{"formula": "YLaAl2O6", "sg": "P-3m1, #164", "xc": "PBE", "volume per atom [Å³/atom]": 12.9}
{"formula": "TaC (tantalum carbide)", "sg": "P-62m, #189", "measured": "TaC (Fm-3m): volume = 11.04 Å³/atom (diffraction)", "xc": "PET-OMat-S (machine-learned potential)", "volume per atom [Å³/atom]": 12.3}
{"formula": "ordered Zn0.25Cd0.75S", "sg": "Cm, #8", "xc": "Stillinger-Weber (force field)", "volume per atom [Å³/atom]": 23.5}
{"formula": "Ga2AlSb3", "sg": "Cc, #9", "xc": "PET-MAD-S 1.6+D3(BJ) (machine-learned potential)", "volume per atom [Å³/atom]": 28.6}
{"formula": "PtPd3", "sg": "R-3m", "xc": "PBEsol", "volume per atom [Å³/atom]": 14.6}
{"formula": "PbZnS2", "sg": "P3m1, #156", "xc": "rev-vdW-DF2", "volume per atom [Å³/atom]": 23.3}
{"formula": "In2GaAl3N6", "sg": "Cm, #8", "xc": "LDA", "volume per atom [Å³/atom]": 11.9}
{"formula": "ScBi2AlO6", "sg": "R3, #146", "xc": "SevenNet-l3i5 (machine-learned potential)", "volume per atom [Å³/atom]": 12.7}